orthorhombic TiCrO2Br2 (space group Pmm2) by r2SCAN+rVV10 => net moment 0.67 μB per atom
VSe2, isolated sheet by PBE => net moment 0.33 μB per atom
Mn2AuZn (space group P4/mmm) by RPBE => net moment 0.00 μB per atom
rhombohedral Mn2CoAgSb2 (space group R3m), under uniaxial strain of -2% in the [11-20] direction by PBE => net moment 1.34 μB per atom
Fe2CoMn (space group R-3m) by PBEsol (remark: doubtful) => net moment 0.77 μB per atom
spinel CuCo2O4 by PBE => net moment 0.14 μB per atom
rhombohedral Li2NiMn3O8 (space group R-3m), (0001) biaxial strain, ε∥ = +1%, ε⊥ = 0 by HSE06 (remark: not the ground state) => net moment 0.79 μB per atom [measured: unstrained LiNi0.5Mn1.5O4 (cation-ordered cubic spinel, P4332): saturation moment per atom 0.4571 μB (powder, 2 K, VSM magnetization isotherm)]
tetragonal Ca7Ni4Sn13 (space group P4/m) by PBE => net moment 0.00 μB per atom
La4Al3FeO12 (space group Im-3m), +1.2% biaxial strain in the (001) plane by HSEsol => net moment 0.05 μB per atom
hexagonal CsNiI3 (space group P6_3/mmc) by PBEsol => net moment 0.00 μB per atom
HfNbV2O8 (space group C2/m) by PBE => net moment 0.25 μB per atom
Ca2TiVO6 (space group P4/mmm), on the lattice of Sr2TiVO6 by LDA+U => net moment 0.10 μB per atom
orthorhombic TaW2ReSe8 (space group Pmm2), under uniaxial strain of +1.6% in the [001] direction by LDA => net moment 0.00 μB per atom
monoclinic AgMnW2O8 (space group C2/c) by r²SCAN => net moment 0.33 μB per atom
cubic IrLi3N (space group Pm-3m) by LDA => net moment 0.18 μB per atom
CrVO4-type PVO4 (space group Cmcm), spins alternating (001) planes by LDA+U => net moment 0.00 μB per atom
hexagonal Co5Cu3 (space group P-6m2), +2.4% equibiaxial strain in (0001) by PBE => net moment 1.06 μB per atom
orthorhombic FeCoB2 (space group Pmc2_1) by r²SCAN => net moment 0.28 μB per atom
EuGa2B2O7 (space group Cmcm) by PBE+U => net moment 0.58 μB per atom
monoclinic Cs2VW3O12 (space group Cm) by r²SCAN => net moment 0.06 μB per atom
V3Se4S2, isolated sheet by PBE => net moment 0.16 μB per atom
monoclinic FeCoNi (space group P2/m), under uniaxial strain of -0.8% in the [001] direction by PBEsol => net moment 1.65 μB per atom [measured: unstrained Fe0.3333Co0.3333Ni0.3333 (alloy, Fm-3m): saturation moment per atom 1.7 μB (5 K, SQUID magnetometry)]
Hf3ReS4Se4 (space group P3m1), at 4 GPa by optB88-vdW => net moment 0.00 μB per atom
monoclinic Na4Mn7CoO16 (space group P2/m) by r²SCAN => net moment 0.93 μB per atom